Calculated properties

r²SCAN run on La3Ga4Ge4 (P2/m, monoclinic) finished: volume = 23 Å³/atom
r²SCAN run on K3LiOs2O9 (P63/mmc) finished: volume = 14 Å³/atom
r²SCAN run on Zr2Mo3Si4 (Pnma, orthorhombic) finished: volume = 16 Å³/atom
r²SCAN run on Ru2ZnSi (Fm-3m) finished: volume = 13 Å³/atom
r²SCAN+rVV10 run on Cs2KNaSe2 (Ibam, orthorhombic) finished: volume = 36 Å³/atom
r²SCAN run on YCu6Au6 (Immm, orthorhombic) finished: volume = 16 Å³/atom
r²SCAN+rVV10 run on Ca3LaSb3 (P2_13, cubic) finished: volume = 31 Å³/atom
r²SCAN run on Sc2MgAu4Al (R-3m, rhombohedral) finished: volume = 18 Å³/atom
r²SCAN run on Sc2NiPt3 (Cmmm, orthorhombic) finished: volume = 16 Å³/atom
r²SCAN+rVV10 run on K2SrPaSe4 (P2/m, monoclinic) finished: volume = 31 Å³/atom
r²SCAN+rVV10 run on CeS2Cl5 (P1) finished: volume = 28 Å³/atom
r²SCAN run on Ag3RhBr2F6 (C2/m, monoclinic) finished: volume = 17 Å³/atom
r²SCAN+rVV10 run on K3LaSb2Te6 (C2/m, monoclinic) finished: volume = 36 Å³/atom
r²SCAN+rVV10 run on C30H24MnN4O8 (P-1, triclinic) finished: volume = 10 Å³/atom
r²SCAN run on Sc2MgZn3 (P4/mmm, tetragonal) finished: volume = 18 Å³/atom
r²SCAN run on Ni2Zn2Ga (C2/m, monoclinic) finished: volume = 12 Å³/atom
r²SCAN+rVV10 run on In2P2S6 (Pc) finished: volume = 24 Å³/atom
r²SCAN run on Zr5In2Si2 (Cmce) finished: volume = 21 Å³/atom
r²SCAN+U run on Na2FeAlO4 (P2/m) finished: volume = 10 Å³/atom
r²SCAN run on CaRuPF (P4/nmm, tetragonal) finished: volume = 16 Å³/atom
r²SCAN+rVV10 run on SrSnOTe (Pnma, orthorhombic) finished: volume = 26 Å³/atom
r²SCAN run on SrMg2GaSi (I4mm, tetragonal) finished: volume = 23 Å³/atom
r²SCAN+rVV10 run on Ba4InN (Cmcm, orthorhombic) finished: volume = 38 Å³/atom
r²SCAN+U run on LiTi2O4 (C2/m, monoclinic) finished: volume = 11 Å³/atom [expt.: LiTi2O4 (Fd-3m): volume 10.55 Å³/atom (diffraction)]
r²SCAN run on KScCr2O8 (P-3m1, trigonal) finished: volume = 16 Å³/atom
r²SCAN+rVV10 run on C4H7O2N (P2_1, monoclinic) finished: volume = 8 Å³/atom [expt.: volume 8.71 Å³/atom (295 K, diffraction)]
r²SCAN+rVV10 run on K2LiBiCl6 (P21/c) finished: volume = 26 Å³/atom
r²SCAN run on ZrTiSn (I4/mmm, tetragonal) finished: volume = 21 Å³/atom
r²SCAN run on PuCoAl (Amm2, orthorhombic) finished: volume = 17 Å³/atom
r²SCAN+rVV10 run on titanium tetrafluoride (P2_1/c, monoclinic) finished: volume = 12 Å³/atom
r²SCAN+U+rVV10 run on KLi2MnBr6 (P-1, triclinic) finished: volume = 29 Å³/atom
r²SCAN run on NpBe13 (Fm-3c) finished: volume = 10 Å³/atom